Calculated properties

| compound | symmetry | case | functional | remark | result | experiment |
|---|---|---|---|---|---|---|
| Tl₂ZrBr₆ | C2/m | - | MS1 | - | calculated largest energy gap near the Fermi level 2.951 eV; calculated HOMO-LUMO gap 2.951 eV | - |
| K₃Cu₃P₂ | R3̄m | - | HSE06 hybrid DFT | - | calculated largest energy gap near the Fermi level 2.109 eV; calculated HOMO-LUMO gap 2.109 eV | - |
| AgCoCl₃ | - | neutral V_Ag in a sheet, 20-atom host supercell | r²SCAN+rVV10 | not the ground state | calculated largest energy gap near the Fermi level 1.169 eV; calculated HOMO-LUMO gap 0.000 eV | - |
| chalcopyrite copper indium sulfide | - | - | HSE06 hybrid DFT | - | calculated largest energy gap near the Fermi level 1.241 eV; calculated HOMO-LUMO gap 1.241 eV | band gap = 1.53 eV (chalcopyrite, single crystal, 300 K, spectroscopic ellipsometry) |
| ordered In₀.₁₂₅Ga₀.₈₇₅P₀.₆₂₅As₀.₃₇₅ | Pm | Sn_Ga (site 2 of 7), substitution level 1/28 | TM | - | calculated largest energy gap near the Fermi level 1.019 eV; calculated HOMO-LUMO gap 0.000 eV | - |
| Zr2TiSn2Se10 | P3m1 | neutral Se vacancy (site 7 of 10), 45-atom cell | HISS | - | calculated largest energy gap near the Fermi level 1.014 eV; calculated HOMO-LUMO gap 1.014 eV | - |
| AuCoS₂ | R3̄m | Ni_Co, substitution level 1/7 | MN15 | - | calculated largest energy gap near the Fermi level 2.148 eV; calculated HOMO-LUMO gap 2.148 eV; total spin moment ms of the cell 1 μB; maximum local spin moment 0.239 μB | - |
| alpha-molybdenum ditelluride | - | Hf_Mo, substitution level 1/8 | r2SCAN meta-GGA | - | calculated largest energy gap near the Fermi level 0.305 eV | undoped MoTe2 (2H, P63/mmc): band gap = 0.88 eV (300 K, infrared measurement at ambient conditions) |
| antifluorite sodium selenide | - | As_Se, substitution level 1/8 | PBEsol+SOC | - | calculated largest energy gap near the Fermi level 1.099 eV; calculated HOMO-LUMO gap 0.000 eV | - |
| Li₃RuO₄ | P2/c | - | GW (G₀W₀@r²SCAN) | - | calculated largest energy gap near the Fermi level 2.562 eV; calculated HOMO-LUMO gap 2.562 eV | - |
| InPS₂Se₂ | P1 | Bi_S (site 1 of 2), substitution level 1/12 | MS-B86bl | doubtful | calculated largest energy gap near the Fermi level 0.818 eV | - |
| ordered Mg₀.₅Cd₀.₅Se₀.₂₅Te₀.₇₅ | C2 | - | DFT (PBEsol) | - | calculated largest energy gap near the Fermi level 1.115 eV; calculated HOMO-LUMO gap 1.115 eV | - |